When monoclinic ordered Hf<sub>0.5</sub>Ti<sub>1.5</sub>Nb (C2/m, #12) is calculated with r2SCAN, the cell volume per atom is 18.4 Å³ per atom.
Experimentally, CsC2AsH6Se2 (C2/c) has a volume of 18.13 Å³/atom (292 K, diffraction). We ran r2SCAN on monoclinic CsC<sub>2</sub>AsH<sub>6</sub>Se<sub>2</sub> (C2/c, #15) and found that its cell volume per atom is 18.5 Å³ per atom.
When Ra3CeSe7 (Imm2) is calculated with r2SCAN+rVV10, the cell volume per atom is 32.7 Å³ per atom.
We ran r2SCAN+U on orthorhombic ZnNiO(AsO<sub>4</sub>) (Pnma, #62) and found that its cell volume per atom is 11.7 Å³ per atom.
When hexagonal Y<sub>2</sub>PdSb<sub>2</sub> (P6<sub>3</sub>mc, #186) is calculated with r2SCAN+rVV10, the cell volume per atom is 25.2 Å³ per atom.
When rhombohedral Na<sub>2</sub>PbNiCl<sub>6</sub> (R3, #146) is calculated with r2SCAN+U+rVV10, the cell volume per atom is 24.2 Å³ per atom.
When trigonal RaRu<sub>2</sub>O<sub>6</sub> (P-31m, #162) is calculated with r2SCAN, the cell volume per atom is 15.5 Å³ per atom.
We ran r2SCAN+U on tetragonal CuZrF<sub>6</sub> (I4/mmm, #139) and found that its cell volume per atom is 16.2 Å³ per atom.
When hexagonal Y<sub>2</sub>RhSi<sub>3</sub> (P6/mmm, #191) is calculated with r2SCAN, the cell volume per atom is 19.2 Å³ per atom.
When rhombohedral SrCaNF (R3m, #160) is calculated with r2SCAN, the cell volume per atom is 17.1 Å³ per atom.
We ran r2SCAN on NaSrScF6 (P-31c) and found that its cell volume per atom is 15.5 Å³ per atom.
When monoclinic VMoGe<sub>4</sub> (C2/m, #12) is calculated with r2SCAN, the cell volume per atom is 14.8 Å³ per atom.
We ran r2SCAN on tetragonal LuPd<sub>5</sub>As (P4/mmm, #123) and found that its cell volume per atom is 16.6 Å³ per atom.
When orthorhombic Y<sub>3</sub>Ag<sub>2</sub>Zn<sub>9</sub> (Immm, #71) is calculated with r2SCAN, the cell volume per atom is 17.9 Å³ per atom.
When Zr6IrGa2 (P-62m) is calculated with r2SCAN, the cell volume per atom is 20.5 Å³ per atom.
In the lab, SrAu (P21/m) shows a volume of 29.10 Å³/atom (diffraction). When orthorhombic SrAu (Pnma, #62) is calculated with r2SCAN, the cell volume per atom is 29.4 Å³ per atom.